PET-MAD-S 1.6 (machine-learned potential) run on rhombohedral ordered Ga0.5Al0.5O (space group R-3m), +1.2% [1-100] uniaxial strain (remark: without LO-TO splitting) finished: top zone-centre optical mode = 772 cm⁻¹
HISS run on B-type Sc2O3 (space group C2/m), +1.5% [001] uniaxial strain, lateral dimensions fixed finished: theoretical electronic band gap = 6.04 eV [measured: unstrained Sc2O3 (Ia-3): band gap = 6.0 eV (approximate)]
r2SCAN run on Na3AlAsP (space group C2/m) finished: mean interatomic distance between arsenic and its 2 nearest neighbouring atoms = 2.512 Å, mean interatomic distance between phosphorus and its 2 nearest neighbouring atoms = 2.410 Å
rev-vdW-DF2 run on Au3Cu2 (space group Immm) finished: DOS within ~0.2 eV of E_F = 0.272 states/eV per atom
HSE06 run on monoclinic Cu8NbTaTi2 (space group C2/m), (010) in-plane biaxial strain of +2% finished: DOS within ~0.4 eV of E_F = 0.323 states/eV per atom, E(ε) − E(0) = 10.76 meV atom⁻¹, mean in-plane stress σ_∥ (positive = tensile) = 6.226 GPa
HSE12+SOC run on orthorhombic AgPtCa6 (space group Amm2), +1.5% [010] uniaxial strain finished: volume per atom = 33.5 A^3/atom
SOGGA run on rhombohedral Ga7NAs6 (space group R3m), lattice fixed to that of In7NAs6 finished: DOS within ~0.4 eV of E_F = 0.124 states/eV per atom
r2SCAN run on orthorhombic Cu3SbTe2S2 (space group Cmm2) finished: DOS within ~0.4 eV of E_F = 0.457 states/eV per atom, highest Gamma-point phonon wavenumber of the calculated cell = 269.3 cm⁻¹, mixing energy relative to Cu3SbS4 and Cu3SbTe4 in the P-43m structure = 45.65 meV atom⁻¹
TASK run on triclinic InBr2I (space group P-1), at 2 gigapascals finished: theoretical lowest direct bandgap = 3.126 eV
r2SCAN+D3(BJ) run on monoclinic AsNS2F6 (space group C2/m) finished: unit-cell parameter a = 9.390 Å, cell parameter along the c axis = 5.202 Å, calculated density = 2.870 g/cm^3, average nearest-neighbour interatomic distance = 1.665 Å, conventional unit-cell parameter β = 90.73 °, shortest As–neighbor distance in the first coordination shell = 1.736 Å [measured: a = 9.554, b = 6.597, c = 5.302 Å (single crystal, 293 K, single-crystal X-ray diffraction, on the paper's own axes), density = 2.66 g/cm³ (monoclinic, single crystal, 293 K, X-ray density, X-ray diffraction)]
rVV10 run on monoclinic Sb3InSe2S2Te2 (space group Cm) finished: heat of formation = -0.30 eV/atom
PBEsol run on TiSe2 (space group Pbcn), -2.4% biaxial strain in the (001) plane finished: minimum optical phonon frequency ω_min at the Γ point (imaginary modes negative) = 74.89 cm⁻¹
PBEsol run on K2Pb2S3 (space group C2/m) (remark: without LO-TO splitting) finished: top zone-centre optical mode = 250 cm⁻¹
PBEsol run on trigonal NaRbTeCl6 (space group P312) finished: minimum optical phonon frequency ω_min at the Γ point (imaginary modes negative) = 17.79 cm⁻¹, average electronic part of the relative permittivity = 2.889, long-wavelength refractive index n_∞ averaged over polarisation directions = 1.700, signed birefringence (n_ε − n_ω) = -0.067
PBEsol run on tetragonal GaZnBaSi2 (space group I-4m2) (remark: without LO-TO splitting) finished: top zone-centre optical mode = 378 cm⁻¹
PBEsol run on monoclinic AuGeTe4 (space group C2/m), (010) in-plane biaxial strain of -1.2% (remark: without LO-TO splitting) finished: top zone-centre optical mode = 157 cm⁻¹